Calculated properties

- TaCu4Al3 (space group P4/mmm): HSE06 ΔEf -0.2 eV per atom
- RbAuF4 (space group P4/mmm): LDA mean atomic volume 18 Å^3/atom; vs experimental value: RbAuF4 (I4/mcm): volume 18.86 Å³/atom (diffraction)
- monoclinic C₃H₉ClSi (space group P2₁/m), (100) in-plane biaxial strain of +3%: SG4 calculated min. direct gap 5.939 eV
- tetragonal GePRh₂Y (space group I4mm): PBEsol mean atomic volume 16 Å^3/atom
- monoclinic Co₄Ga₂LaY₂ (space group C2/m), +2.25% uniaxial deformation along [001]: WC net magnetization 0.3 μB per atom
- orthorhombic AsGeSe (space group Pnna), +1.5% uniaxial deformation along [100]: PET-MAD-S 1.6+D3(BJ) (machine-learned potential) elastic strain energy 0.873 meV per atom, uniaxial stress σ (positive in tension) 0.744 GPa
- PbGeAs2 (space group I-42d): MACE-MPA-0 (machine-learned potential) mean atomic volume 28 Å^3/atom
- delafossite AgAlO₂ (space group R3̄m), +1.5% uniaxial deformation along [112̄0]: HSE06+BSE median optical transition energy E_med 5.312 eV